[LAK] ordered WSe1.5Te0.5 (C2/m), 2D slab, 1-layer-thick film: calculated band gap = 1.61 eV
[PBE+D3(BJ)] BiSbTe2 (P3m1), neutral Sb vacancy (site 3 of 3), 36-atom cell, from the pure elements (remark: doubtful): defect formation energy = 2.06 eV
[DFT-PBE] cubic Laves phase CaPt2: lattice constant a = 7.710 Å [experimental value: a = 7.629 Å (powder)]
[DFT (LDA)] ordered GeTe0.75Se0.25 (R3m): volume = 25.1 Å³ per atom
[DFT-PBE] (010)-oriented silicon dioxide surface (Pna21), 7.1-Å-thick slab: ionization potential = 8.06 eV [experimental value: SiO2 (amorphous): ionisation energy 9.4 eV]
[vdW-DF-C09] chalcopyrite AGSe (I-42d): volume = 25.3 Å³ per atom [experimental value: volume 24.42 Å³/atom (diffraction)]
[HSE03] SnSi3H, sheet, with F for the outermost H: calculated smallest direct gap = 1.191 eV
[HSEsol] (11-20)-oriented GaAlNP surface (R3m), 7.1-Å-thick slab: calculated band gap = 1.76 eV